Simulation summary

When Cu<sub>7</sub>Mn (space group Fm-3m, #225) (evaluated at temperature T = 300 K) is calculated with DFT (r2SCAN) (remark: metallic, and in good metals electrons carry most of the heat; the lattice part leaves out scattering by electrons, so may be too high), the electronic thermal conductivity at 300 K from the Wiedemann–Franz law (PBEsol) is 86 W/(m·K), the lattice heat conductivity is 6.9 W/(m·K), the isotopically pure lattice thermal conductivity is 6.9 W/(m·K), the polycrystalline lattice thermal conductivity (100 nm grain size) is 5.9 W/(m·K), the thermal diffusivity of the lattice is 2.1 mm²/s, the isochoric heat capacity Cv is 3.28 MJ/(m³ K) and the heat-capacity-weighted anharmonic linewidth-to-frequency ratio in percent is 1.7.

When delafossite palladium cobaltate (evaluated at temperature T = 300 K) is calculated with r²SCAN+U (remark: metallic, and in good metals electrons carry most of the heat; the lattice part leaves out scattering by electrons, so may be too high), the r²SCAN Wiedemann-Franz electronic thermal conductivity κ<sub>el</sub> at 300 K is 140 W/(m·K), the κ<sub>L</sub>,a is 120 W/(m·K), the lattice contribution to the b-axis thermal conductivity is 120 W/(m·K) and the κ<sub>lat</sub> (c axis) is 120 W/(m·K).

We ran DFT (r2SCAN) on orthorhombic dimolybdenum carbide (evaluated at temperature T = 300 K) (remark: metallic, and in good metals electrons carry most of the heat; the lattice part leaves out scattering by electrons, so may be too high) and found that its electronic thermal conductivity κ<sub>e</sub> at 300 K estimated using the Wiedemann-Franz law is 22 W/(m·K), its κ<sub>L</sub>,a is 20 W/(m·K), its lattice contribution to the b-axis thermal conductivity is 21 W/(m·K) and its κ<sub>lat</sub> (c axis) is 23 W/(m·K). Experimentally, Mo2C (hexagonal, P63/mmc) has a thermal conductivity of 31.8 W/(m K).

We ran DFT (r2SCAN) on TiPt8 (space group I4/mmm) (at 300 K) (remark: metallic, and in good metals electrons carry most of the heat; the lattice part leaves out scattering by electrons, so may be too high) and found that its electronic thermal conductivity κ<sub>e</sub> at 300 K estimated using the Wiedemann-Franz law is 60 W/(m·K), its κ<sub>L</sub>,a is 4.9 W/(m·K), its lattice contribution to the b-axis thermal conductivity is 4.9 W/(m·K) and its κ<sub>lat</sub> (c axis) is 5.9 W/(m·K).

When alpha-titanium silicon carbide (evaluated at temperature T = 300 K) is calculated with DFT (r2SCAN) (remark: metallic, and in good metals electrons carry most of the heat; the lattice part leaves out scattering by electrons, so may be too high), the electronic thermal conductivity κ<sub>e</sub> at 300 K estimated using the Wiedemann-Franz law is 39 W/(m·K), the κ<sub>L</sub>,a is 22 W/(m·K), the lattice contribution to the b-axis thermal conductivity is 22 W/(m·K) and the κ<sub>lat</sub> (c axis) is 15 W/(m·K). As measured, it has a thermal conductivity of 43 W/(m K) (312 MAX phase, ceramic, 298 K).

When Ti<sub>4</sub>Ge<sub>3</sub>Si (space group P2<sub>1</sub>/m, #11) (evaluated at temperature T = 300 K) is calculated with DFT (r2SCAN) (remark: metallic, and in good metals electrons carry most of the heat; the lattice part leaves out scattering by electrons, so may be too high), the electronic thermal conductivity κ<sub>e</sub> at 300 K estimated using the Wiedemann-Franz law is 24 W/(m·K), the κ<sub>L</sub>,a is 13 W/(m·K), the lattice contribution to the b-axis thermal conductivity is 16 W/(m·K) and the κ<sub>lat</sub> (c axis) is 12 W/(m·K).

We ran DFT (r2SCAN) on Ti<sub>7</sub>Ga<sub>2</sub>O<sub>6</sub> (space group C2/m, #12) (evaluated at temperature T = 300 K) (remark: metallic, and in good metals electrons carry most of the heat; the lattice part leaves out scattering by electrons, so may be too high) and found that its electronic thermal conductivity κ<sub>e</sub> at 300 K estimated using the Wiedemann-Franz law is 6.8 W/(m·K), its lattice heat conductivity is 11 W/(m·K), its isotopically pure lattice thermal conductivity is 11 W/(m·K), its polycrystalline lattice thermal conductivity (100 nm grain size) is 6.8 W/(m·K), its thermal diffusivity of the lattice is 3.8 mm²/s, its isochoric heat capacity Cv is 2.82 MJ/(m³ K) and its heat-capacity-weighted anharmonic linewidth-to-frequency ratio in percent is 0.78.

When Ti<sub>8</sub>C<sub>5</sub> (space group R-3m, #166) (evaluated at temperature T = 300 K) is calculated with DFT (r2SCAN) (remark: metallic, and in good metals electrons carry most of the heat; the lattice part leaves out scattering by electrons, so may be too high), the electronic thermal conductivity κ<sub>e</sub> at 300 K estimated using the Wiedemann-Franz law is 17 W/(m·K), the lattice heat conductivity is 42 W/(m·K), the isotopically pure lattice thermal conductivity is 45 W/(m·K), the polycrystalline lattice thermal conductivity (100 nm grain size) is 18 W/(m·K), the thermal diffusivity of the lattice is 17 mm²/s, the isochoric heat capacity Cv is 2.46 MJ/(m³ K) and the heat-capacity-weighted anharmonic linewidth-to-frequency ratio in percent is 0.44.

When orthorhombic ditungsten carbide (evaluated at temperature T = 300 K) is calculated with DFT (r2SCAN) (remark: metallic, and in good metals electrons carry most of the heat; the lattice part leaves out scattering by electrons, so may be too high), the electronic thermal conductivity κ<sub>e</sub> at 300 K estimated using the Wiedemann-Franz law is 22 W/(m·K), the κ<sub>L</sub>,a is 16 W/(m·K), the lattice contribution to the b-axis thermal conductivity is 18 W/(m·K) and the κ<sub>lat</sub> (c axis) is 20 W/(m·K). As measured, W2C (hexagonal) has a thermal conductivity of 29.31 W/(m K). As measured, W2C (phase not stated) has a thermal conductivity of 29.3 W/(m K).

When Pd<sub>9</sub>Mn<sub>7</sub> (space group I4/mmm, #139) (evaluated at temperature T = 300 K) is calculated with DFT (r2SCAN) (remark: metallic, and in good metals electrons carry most of the heat; the lattice part leaves out scattering by electrons, so may be too high), the electronic thermal conductivity at 300 K from the Wiedemann–Franz law (PBEsol) is 56 W/(m·K), the lattice heat conductivity is 5.7 W/(m·K), the isotopically pure lattice thermal conductivity is 5.8 W/(m·K), the polycrystalline lattice thermal conductivity (100 nm grain size) is 4.3 W/(m·K), the thermal diffusivity of the lattice is 2.1 mm²/s, the isochoric heat capacity Cv is 2.67 MJ/(m³ K) and the heat-capacity-weighted anharmonic linewidth-to-frequency ratio in percent is 1.2.

We ran DFT (r2SCAN) on NiPdSi2 (space group P21/m) (at 300 K) (remark: metallic, and in good metals electrons carry most of the heat; the lattice part leaves out scattering by electrons, so may be too high) and found that its electronic thermal conductivity κ<sub>e</sub> at 300 K estimated using the Wiedemann-Franz law is 47 W/(m·K), its κ<sub>L</sub>,a is 6.3 W/(m·K), its lattice contribution to the b-axis thermal conductivity is 5.5 W/(m·K) and its κ<sub>lat</sub> (c axis) is 6.4 W/(m·K).

We ran DFT (r2SCAN) on D022 Pd<sub>3</sub>Nb (evaluated at temperature T = 300 K) (remark: metallic, and in good metals electrons carry most of the heat; the lattice part leaves out scattering by electrons, so may be too high) and found that its electronic thermal conductivity κ<sub>e</sub> at 300 K estimated using the Wiedemann-Franz law is 56 W/(m·K), its κ<sub>L</sub>,a is 11 W/(m·K), its lattice contribution to the b-axis thermal conductivity is 11 W/(m·K) and its κ<sub>lat</sub> (c axis) is 8.9 W/(m·K).

We ran DFT (r2SCAN) on MoIr3 (space group P63/mmc) (at 300 K) (remark: metallic, and in good metals electrons carry most of the heat; the lattice part leaves out scattering by electrons, so may be too high) and found that its electronic thermal conductivity κ<sub>e</sub> at 300 K estimated using the Wiedemann-Franz law is 50 W/(m·K), its lattice heat conductivity is 16 W/(m·K), its isotopically pure lattice thermal conductivity is 16 W/(m·K), its polycrystalline lattice thermal conductivity (100 nm grain size) is 11 W/(m·K), its thermal diffusivity of the lattice is 5.8 mm²/s, its isochoric heat capacity Cv is 2.73 MJ/(m³ K) and its heat-capacity-weighted anharmonic linewidth-to-frequency ratio in percent is 0.32.

When MnP-type NiSi (space group Pnma) (at 300 K) is calculated with DFT (r2SCAN) (remark: metallic, and in good metals electrons carry most of the heat; the lattice part leaves out scattering by electrons, so may be too high), the electronic thermal conductivity κ<sub>e</sub> at 300 K estimated using the Wiedemann-Franz law is 79 W/(m·K), the κ<sub>L</sub>,a is 12 W/(m·K), the lattice contribution to the b-axis thermal conductivity is 11 W/(m·K) and the κ<sub>lat</sub> (c axis) is 12 W/(m·K).

We ran DFT (r2SCAN) on D03 Ta3W (space group Fm-3m) (at 300 K) (remark: metallic, and in good metals electrons carry most of the heat; the lattice part leaves out scattering by electrons, so may be too high) and found that its electronic thermal conductivity κ<sub>e</sub> at 300 K estimated using the Wiedemann-Franz law is 71 W/(m·K), its lattice heat conductivity is 64 W/(m·K), its isotopically pure lattice thermal conductivity is 68 W/(m·K), its polycrystalline lattice thermal conductivity (100 nm grain size) is 33 W/(m·K), its thermal diffusivity of the lattice is 28 mm²/s, its isochoric heat capacity Cv is 2.30 MJ/(m³ K) and its heat-capacity-weighted anharmonic linewidth-to-frequency ratio in percent is 0.16.

When rock-salt scandium monosulfide (evaluated at temperature T = 300 K) is calculated with DFT (r2SCAN) (remark: metallic, and in good metals electrons carry most of the heat; the lattice part leaves out scattering by electrons, so may be too high), the electronic thermal conductivity κ<sub>e</sub> at 300 K estimated using the Wiedemann-Franz law is 22 W/(m·K), the lattice heat conductivity is 48 W/(m·K), the isotopically pure lattice thermal conductivity is 48 W/(m·K), the polycrystalline lattice thermal conductivity (100 nm grain size) is 15 W/(m·K), the thermal diffusivity of the lattice is 23 mm²/s, the isochoric heat capacity Cv is 2.11 MJ/(m³ K) and the heat-capacity-weighted anharmonic linewidth-to-frequency ratio in percent is 1.6.

We ran DFT (r2SCAN) on Pd<sub>3</sub>Ti<sub>2</sub> (space group Cmcm, #63) (evaluated at temperature T = 300 K) (remark: metallic, and in good metals electrons carry most of the heat; the lattice part leaves out scattering by electrons, so may be too high) and found that its electronic thermal conductivity κ<sub>e</sub> at 300 K estimated using the Wiedemann-Franz law is 15 W/(m·K), its κ<sub>L</sub>,a is 2.3 W/(m·K), its lattice contribution to the b-axis thermal conductivity is 2.4 W/(m·K) and its κ<sub>lat</sub> (c axis) is 2.9 W/(m·K).

When Ca3Pd2 (space group R-3) (at 300 K) is calculated with DFT (r2SCAN) (remark: metallic, and in good metals electrons carry most of the heat; the lattice part leaves out scattering by electrons, so may be too high), the electronic thermal conductivity κ<sub>e</sub> at 300 K estimated using the Wiedemann-Franz law is 36 W/(m·K), the lattice heat conductivity is 1.2 W/(m·K), the isotopically pure lattice thermal conductivity is 1.2 W/(m·K), the polycrystalline lattice thermal conductivity (100 nm grain size) is 0.93 W/(m·K), the thermal diffusivity of the lattice is 0.80 mm²/s, the isochoric heat capacity Cv is 1.55 MJ/(m³ K) and the heat-capacity-weighted anharmonic linewidth-to-frequency ratio in percent is 2.6.

We ran DFT (r2SCAN) on MoRu3 (space group P-6m2) (at 300 K) (remark: metallic, and in good metals electrons carry most of the heat; the lattice part leaves out scattering by electrons, so may be too high) and found that its electronic thermal conductivity κ<sub>e</sub> at 300 K estimated using the Wiedemann-Franz law is 41 W/(m·K), its lattice heat conductivity is 22 W/(m·K), its isotopically pure lattice thermal conductivity is 31 W/(m·K), its polycrystalline lattice thermal conductivity (100 nm grain size) is 16 W/(m·K), its thermal diffusivity of the lattice is 8.1 mm²/s, its isochoric heat capacity Cv is 2.77 MJ/(m³ K) and its heat-capacity-weighted anharmonic linewidth-to-frequency ratio in percent is 0.34.

We ran DFT (r2SCAN) on Nb5Ge3 (space group I4/mcm) (at 300 K) (remark: metallic, and in good metals electrons carry most of the heat; the lattice part leaves out scattering by electrons, so may be too high) and found that its electronic thermal conductivity κ<sub>e</sub> at 300 K estimated using the Wiedemann-Franz law is 21 W/(m·K), its lattice heat conductivity is 9.3 W/(m·K), its isotopically pure lattice thermal conductivity is 9.6 W/(m·K), its polycrystalline lattice thermal conductivity (100 nm grain size) is 6.4 W/(m·K), its thermal diffusivity of the lattice is 4.0 mm²/s, its isochoric heat capacity Cv is 2.32 MJ/(m³ K) and its heat-capacity-weighted anharmonic linewidth-to-frequency ratio in percent is 0.46.

We ran DFT (r2SCAN) on PdSe2 (space group Pa-3) (at 300 K) (remark: metallic, and in good metals electrons carry most of the heat; the lattice part leaves out scattering by electrons, so may be too high) and found that its electronic thermal conductivity κ<sub>e</sub> at 300 K estimated using the Wiedemann-Franz law is 10 W/(m·K), its lattice heat conductivity is 2.5 W/(m·K), its isotopically pure lattice thermal conductivity is 2.6 W/(m·K), its polycrystalline lattice thermal conductivity (100 nm grain size) is 2.2 W/(m·K), its thermal diffusivity of the lattice is 1.3 mm²/s, its isochoric heat capacity Cv is 1.97 MJ/(m³ K) and its heat-capacity-weighted anharmonic linewidth-to-frequency ratio in percent is 2.3. Measurements on PdSe2 (Pbca) find a thermal conductivity of 9.4 W/(m K) (nanostructure, 9.6 nm, in the basal plane, 295 K, suspended thermal bridge).